First-principles data

Formula  Symmetry  System  Method  Remark  Result  experiment
manganese aluminum boride MAB phase  -  -  PBE  -  formation enthalpy -0.47 eV atom⁻¹  -
GeSb2Se2Te2  R-3m  at 3 GPa  PBEsol  -  average volume per atom 24.9 Å³/atom  -
CdCu₂O₃  I4̄m2, tetragonal  -  LAK  doubtful: it includes the strain energy of another functional's geometry  formation enthalpy -0.98 eV atom⁻¹  -
HfZr3O8  Pmm2  -  PBE  -  formation enthalpy -3.45 eV atom⁻¹  -
WS₂ (tungsten disulfide)  -  nanosheet, uniaxial ΔL/L0 = +0.5% along the in-plane direction orthogonal to a shortest lattice vector  PBE  -  CBM depth below vacuum 3.94 eV  -
Cr3SiO8  Pmmm  -  PBEsol  -  mean density of states in a window of roughly ±0.4 eV centred on EF 0.322 states/eV per atom; spin polarisation of the electronic states near the Fermi level 98.16 %; maximum atom-resolved spin moment 2.100 μB  -
L12 LaSn3  Pm-3m  +1.5% uniaxial strain along [001]  PET-MAD-S 1.6 (machine-learned potential)  without LO-TO splitting  maximum zone-center phonon frequency (no LO-TO splitting) 127 cm^-1  -
Hf₃TiCN₃  P4mm, tetragonal  +2% (110) biaxial strain  MS2  -  mean density of states in a window of roughly ±0.2 eV centred on EF 0.310 states/eV per atom  -
Ba₃BPO₇  P6₃mc, hexagonal  +1.5% strain along the [0001] axis, no transverse cell relaxation  PBE  -  E_strain 1.206 meV per atom; σ_uniaxial (tensile > 0) 1.513 GPa  -
ScInAl₂O₆  R3, rhombohedral  -  HSE06  -  calculated direct gap Eg,dir 5.279 eV  -
zinc-blende indium antimonide  F4̄3m, cubic  -  SCAN  without LO-TO splitting  maximum zone-center phonon frequency (no LO-TO splitting) 155 cm^-1  highest zone-centre phonon = 180 cm⁻¹ (zinc blende, Raman spectroscopy)
GaSe (gallium selenide)  -  nanosheet, biaxial strain ε∥ = +4%  r2SCAN  -  CBM depth below vacuum 4.36 eV  -
Mo₃S₄Se₂  -  nanosheet, biaxial strain ε∥ = -0.5%  GFN1-xTB (tight binding)  -  lowest q = 0 optical phonon frequency ν_opt (minus sign if imaginary) 89.23 cm^-1  -
GeSi₂N₄  Pm, monoclinic  under an applied pressure of 10 GPa  B3LYP  -  calculated energy gap 5.90 eV  -
Li₄MnCo₃O₈  R3̄m, rhombohedral  -1% (0001) biaxial strain  PBE  -  average volume per atom 8.2 Å³/atom  -
ordered Sn₀.₅Ge₀.₂₅Si₀.₂₅  Pmm2, orthorhombic  -  r2SCAN  -  average volume per atom 27.9 Å³/atom  -
ordered BaZr₀.₅Ti₀.₅O₃  Fm3̄m, cubic  under an applied pressure of 5 GPa  PBE  -  average volume per atom 13.6 Å³/atom  -
In₄Al₂As₅Sb  P1, triclinic  -  optB88-vdW  doubtful: it includes the strain energy of another functional's geometry  formation enthalpy -0.28 eV atom⁻¹  -
MnNiCo₂  P4mm, tetragonal  -  PBE  -  formation enthalpy 0.04 eV atom⁻¹  -
zinc-blende aluminum nitride  -  under an applied pressure of 3 GPa  PBE  -  H − HWZ 21.94 meV per atom  -
Pb₇S₄Se₃  R3̄m, rhombohedral  -  LAK  doubtful: it includes the strain energy of another functional's geometry  formation enthalpy -0.68 eV atom⁻¹  -
Mg₂PbBiBr₃  P4/mmm, tetragonal  -  PBE  -  mean density of states in a window of roughly ±0.2 eV centred on EF 0.143 states/eV per atom  -
ordered Hf₀.₂₅Ti₀.₇₅O₂  Immm, orthorhombic  under uniaxial strain of -0.75% in the [010] direction  PBE  -  average volume per atom 11.1 Å³/atom  -
ordered GaTe₀.₅Se₀.₂₅S₀.₂₅  -  nanosheet, biaxial strain ε∥ = +1.2%  LDA  -  calculated energy gap 1.38 eV  -
YSc₂In₂N₅  Imm2, orthorhombic  -  HSE06  -  calculated energy gap 2.04 eV  -
Cd₂HgTe₃  I4̄m2, tetragonal  -  WC  -  average volume per atom 33.9 Å³/atom  -
AgFeC₂O₆  R3̄, rhombohedral  under uniaxial strain of -3% in the [0001] direction  PBE0  not the ground state  calculated energy gap 2.98 eV  -
ScPb₂PS₆  Fm3̄m, cubic  -  PET-OMAD-S (machine-learned potential)  -  lowest q = 0 optical phonon frequency ν_opt (minus sign if imaginary) -155.0 cm^-1  -
ordered Hf₀.₂₅Zr₀.₇₅Si₀.₅Ge₀.₅  Pm, monoclinic  -  PBE  -  D_calc 7.450 g/cm³; ⟨dNN⟩ 2.654 Å; length of lattice vector a 5.357 Å; cell parameter along the b axis 3.862 Å; c 7.041 Å; β (conventional cell) 90.08 degrees  -
Au₅Sn  R32, rhombohedral  -  LDA  -  average volume per atom 17.6 Å³/atom  volume = 17.88 Å³/atom (diffraction)
CdSnO₃ (cadmium metastannate)  R32, rhombohedral  -3% (0001) biaxial strain  PBEsol  -  perpendicular strain ε⊥ along the (0001) normal 3.231 %  -
ScAgCl₄  P2/m, monoclinic  -  PBE+D3(BJ)  doubtful  CBM effective mass 1.85 m_e  -